compound  symmetry  case  method  remark  top zone-centre optical mode [cm-1]  measured
Ga2LiNaSe4  I-4  -  PET-OMAD-S+D3(BJ) (machine-learned potential)  without LO-TO splitting  301  -
Sn2Pb3SeTe4  I4mm  -  PET-OMAD-S (machine-learned potential)  without LO-TO splitting  113  -
SnCu2BeSeS3  P1  -  PBEsol  without LO-TO splitting  518  -
NaS  P-6m2  -  PBEsol  without LO-TO splitting  429  NaS (P63/mmc): highest zone-centre phonon = 450 cm⁻¹ (powder, Raman)
CsHS  P21/m  -  PBEsol  without LO-TO splitting  2570  -
CuKH2  C2/m  +3% uniaxial deformation along [001], cell otherwise fixed  r²SCAN  without LO-TO splitting  1379  -
ZnSr2O2Br2  C2/m  (100)-plane biaxial strain: +1%, cell clamped out of plane  r²SCAN  without LO-TO splitting  691  -
Pb2Sn2SSe2Te  Pmm2  -  PET-MAD-S 1.6 (machine-learned potential)  without LO-TO splitting  201  -
cubic CeO2  -  ε_[001] = -1.5%, uniaxial  r²SCAN  without LO-TO splitting  459  unstrained CeO2 (cubic fluorite, Fm-3m): highest zone-centre phonon = 464 cm⁻¹ (ceramic, 300 K, Raman scattering)
ZnY2C  P63/mmc  -  PBEsol  without LO-TO splitting  410  -
NiZn5O6  C2/m  [100]–[010] shear strain: +1.5%  PBEsol  without LO-TO splitting  500  -
KGeSb  P63mc  -  PBEsol  without LO-TO splitting  219  -
CdHgZnTe3  Cm  -  PET-OMat-S (machine-learned potential)  without LO-TO splitting  162  -
AlGa3BAs5  Imm2  -  PET-OMAD-S (machine-learned potential)  without LO-TO splitting  562  -
WMoNaCs3O8  P3m1  (0001)-plane biaxial strain: +1%, cell clamped out of plane  r²SCAN  without LO-TO splitting  938  -
AlCsSeS  Ama2  +1% uniaxial deformation along [001], cell otherwise fixed  PBEsol  without LO-TO splitting  492  -